Computed values

Experiment gives UOS (P4/nmm) a volume of 16.48 Å³/atom (diffraction). With r2SCAN, we obtain for UOS [P213] a volume of 18.7 Å³/atom.
With r²SCAN+rVV10, we obtain for Th4GeAsS2 [P2/m] a volume of 25.4 Å³/atom.
With r²SCAN+rVV10, we obtain for C15H18ClIN2O2Pt [P-1] a volume of 10.3 Å³/atom.
With r2SCAN, we obtain for Mg2Pd3O8 [C2/m] a volume of 11.3 Å³/atom.
With r2SCAN, we obtain for Pd2Pt4Sn [P1] a volume of 15.8 Å³/atom.
With r²SCAN+rVV10, we obtain for RaVSe3 [Cmc21] a volume of 26.0 Å³/atom.
With r²SCAN+rVV10, we obtain for CaScBi [I4/mmm] a volume of 28.6 Å³/atom.
Calculations on Ag2BiScSe4 [P2/m] with r2SCAN yield a volume of 23.5 Å³/atom.
With r2SCAN, we obtain for Sr8Cr3N8 [C2/m] a volume of 19.3 Å³/atom.
Calculations on Pm2Br5 [P21/m] with r²SCAN+rVV10 yield a volume of 30.2 Å³/atom.
With r2SCAN, we obtain for Ni8SiP2 [Immm] a volume of 10.7 Å³/atom.
With r2SCAN, we obtain for AuIn6Ge2 [P-62m] a volume of 23.6 Å³/atom.
Calculations on CoNi5Zn4 [P4/mmm] with r2SCAN yield a volume of 11.4 Å³/atom.
Calculations on KNiScS3 [P21/m] with r2SCAN yield a volume of 22.8 Å³/atom.
With r2SCAN, we obtain for Y4Fe4Al [C2/m] a volume of 21.0 Å³/atom.
With r2SCAN, we obtain for Nb2Pd9Bi [P4/mmm] a volume of 16.1 Å³/atom.
Calculations on YPu2Br6 [C2/m] with r²SCAN+rVV10 yield a volume of 31.0 Å³/atom.
Calculations on Na2LiCuF6 [P21/c] with r2SCAN yield a volume of 10.7 Å³/atom.
With r2SCAN, we obtain for Mg8NiIr2 [C2/m] a volume of 17.4 Å³/atom.
With r2SCAN, we obtain for La2Ta2O7F2 [C2/m] a volume of 14.3 Å³/atom.
With r2SCAN, we obtain for ZrRuIrIn [F-43m] a volume of 16.9 Å³/atom.
With r2SCAN, we obtain for Rh2AuAl8 [C2/m] a volume of 15.4 Å³/atom.
Calculations on Sr3GaAl [Pmmn] with r2SCAN yield a volume of 37.7 Å³/atom.
With r2SCAN, we obtain for LaPt4In4 [P63/mmc] a volume of 21.0 Å³/atom.